Calculated properties

At the BEEF-vdW level, B2 YMg (Pm-3m) shows a cell volume per atom of 28 Å3/atom. In the lab, it shows a volume of 27.20 Å³/atom (diffraction). According to r²SCANh, monoclinic LiYbW<sub>2</sub>O<sub>8</sub> (#13) has an Yb spin moment of 0.98 μ_B. According to RPBE, spinel HgIn<sub>2</sub>S<sub>4</sub> has a cell volume per atom of 25 Å3/atom. In the lab, it shows a volume of 22.57 Å³/atom (diffraction). According to optB86b-vdW, MnWO4 (P2/c) has a lattice constant a of 4.739 Å, a lattice parameter b of 5.737 Å, a cell length c of 4.995 Å and a ∠(a, c) of 91.06 °. Experimentally, it has a = 4.823, b = 5.753, c = 4.992 Å (monoclinic wolframite, 1.5 K, diffraction, on the paper's own axes). According to vdW-DF3-opt2, full-Heusler Ni<sub>2</sub>MnSn has an E<sub>f</sub> of -0.2 eV per atom. In the lab, Ni2MnSn (Fm-3m) shows a formation enthalpy of -119 kJ/mol (give or take 0.03, by high-temperature direct reaction calorimetry). According to RPBE, tetragonal EuWO<sub>4</sub> (#88) has an E<sub>f</sub> of -2.5 eV per atom. According to B3LYP, cubic double perovskite Ba<sub>2</sub>MgWO<sub>6</sub> (remark: the highest polar mode's) has an ω<sub>TO</sub>(Γ) of 575 cm⁻¹. According to r²SCANh, chalcopyrite ZnGeP2 (I-42d) (on the r2SCAN structure) has a computed minimum vertical gap between the valence and conduction bands of 2.10 eV. When it is measured, the smallest direct gap is 2.37 eV (chalcopyrite, 298 K). At the PBE level, monoclinic Rb<sub>4</sub>Ge(P<sub>2</sub>S<sub>6</sub>)<sub>2</sub> (#15) shows an E<sub>f</sub> of -0.7 eV per atom. At the MACE-MPA-0 (a learned potential that was trained on PBE), at its own relaxed structure and not DFT's level, BeAl2O4 (Pnma) shows a cell volume per atom of 8 Å3/atom. When it is measured, the volume is 8.16 Å³/atom (diffraction). At the optB86b-vdW level, α-VIr (Cmmm) shows a net magnetization of 0.0 μB/atom. At the DD-r²SCANH level, DyVO4 (I41/amd) (on the r2SCAN structure) (remark: 4f levels left out) shows a computed bandgap of 5.5 eV. In the lab, it shows a band gap of 3.65 eV (powder, diffuse reflectance). At the RPBE level, marcasite-type RuP<sub>2</sub> (#58) shows a lattice constant a of 5.161 Å, a lattice parameter b of 5.948 Å and a cell length c of 2.916 Å. Experimentally, it has a = 5.117, b = 5.891, c = 2.871 Å (diffraction, on the paper's own axes). At the r²SCAN+rVV10, corrected for spin-orbit coupling level, Ba2YbTaO6 (Fm-3m) shows an E<sub>f</sub> of -3.5 eV per atom. According to revPBE+D3, matlockite-type PbBrF has a lattice constant a of 4.202 Å and a cell length c of 7.596 Å. Experimentally, it has a = 4.19, c = 7.61 Å (E0_1 type). According to r²SCAN+D3, tetragonal NdB<sub>4</sub> (#127) has a lattice constant a of 7.213 Å and a cell length c of 4.105 Å. In the lab, it shows a = 7.219, c = 4.102 Å (tetragonal). According to vdW-DF-cx, cubic SnTe has an ω<sub>TO</sub>(Γ) of 31.9 cm⁻¹. As measured, SnTe (Fm-3m) has a zone-centre TO phonon of 3.2 meV, or 25.8 cm⁻¹ (rock salt, 4 K). At the r²SCAN+D4 level, GdAg2 (I4/mmm) shows an E<sub>f</sub> of -0.2 eV per atom. At the HSE06 with spin-orbit coupling level, CsLu7S11 (Cmce) (on the r2SCAN+rVV10 structure) shows a computed minimum vertical gap between the valence and conduction bands of 2.86 eV. At the LDA level, hexagonal WB<sub>4</sub> (#194) shows a cell volume per atom of 8 Å3/atom. At the AM05 level, orthorhombic Os<sub>2</sub>Si<sub>3</sub> (#60) shows a cell volume per atom of 14 Å3/atom. When it is measured, the volume is 13.74 Å³/atom (diffraction). According to SCAN, rhombohedral Bi<sub>2</sub>MnTe<sub>4</sub> (#166) has a cell volume per atom of 32 Å3/atom. In experiments on it, the volume is 31.69 Å³/atom (diffraction). According to evGW0, Pb3Bi(PO4)3 (Cc) (on the r2SCAN structure) has a computed bandgap of 6.3 eV. According to r²SCAN, pyrochlore Y<sub>2</sub>Ti<sub>2</sub>O<sub>7</sub> has an isotropic modulus of rigidity of 111 GPa, a Young's modulus (isotropic average) of 281 GPa, a ν (polycrystalline) of 0.270, an elastic stiffness coefficient c<sub>11</sub> of 362 GPa, an elastic stiffness coefficient c<sub>12</sub> of 124 GPa and an elastic stiffness coefficient c<sub>13</sub> of 124 GPa. As measured, Y2Ti2O7 (Fd-3m) has a C11 of 329.5 GPa (single crystal, resonant ultrasound spectroscopy). At the r²SCAN level, β-LiAl (#227) shows an energy required to separate the solid into free neutral atoms of 2.78 eV per atom. At the AM05 level, O3-LiCoO₂ shows an isotropic modulus of rigidity of 88.8 GPa, a Young's modulus (isotropic average) of 223 GPa, a ν (polycrystalline) of 0.257, an elastic stiffness coefficient c<sub>11</sub> of 360 GPa, an elastic stiffness coefficient c<sub>12</sub> of 107 GPa and an elastic stiffness coefficient c<sub>13</sub> of 68.4 GPa. Measurements on it find a shear modulus of 80 GPa (pulse-echo ultrasound), a Young's modulus of 198 GPa (pulse-echo ultrasound) and a Poisson's ratio of 0.24 (pulse-echo ultrasound). According to HSE06, Bi12SiO20 (I23) (on the r2SCAN structure) has a computed minimum vertical gap between the valence and conduction bands of 3.92 eV. At the HSE06+D3 level, Y-124 (Ba<sub>2</sub>YCu<sub>4</sub>O<sub>8</sub>) shows a net magnetization of 0.1 μB/atom. At the G0W0@r²SCAN+U with spin-orbit coupling level, pyrophanite (MnTiO<sub>3</sub>) (#148) (lattice parameters and atomic positions from r2SCAN+U) shows a computed bandgap of 3.5 eV. At the PET-OMATPES (a learned potential that was trained on r²SCAN), at its own relaxed structure and not DFT's level, La3Ni (Pnma) shows an E<sub>f</sub> of -0.2 eV per atom. As measured, La3Ni (Pnma) has a formation enthalpy of -52.1 kJ/mol. At the r²SCAN0 level, Ba2NiWO6 (Fm-3m) shows an E<sub>f</sub> of -2.7 eV per atom. According to revTPSS, forsterite (Mg<sub>2</sub>SiO<sub>4</sub>) has a cell volume per atom of 10 Å3/atom. In experiments on Mg2SiO4 (Pnma), the volume is 10.34 Å³/atom (diffraction).